Calculated properties

zinc-blende CuCl | PBE+D3 | C33 63.5 GPa | C44 12.6 GPa | C66 12.6 GPa; vs measured: C44 = 14.5 GPa (sphalerite, 300 K)
LiEuPSe4 in Ama2, on the r2SCAN+rVV10 structure | PBE0 | calculated lowest direct bandgap 2.10 eV; vs measured: band gap = 2.0 eV
CuP2 in P21/c | r²SCANh | calculated lowest direct bandgap 1.54 eV
zircon-type YAsO4 in I41/amd, tetragonal | B3LYP | calculated band gap Eg 6.22 eV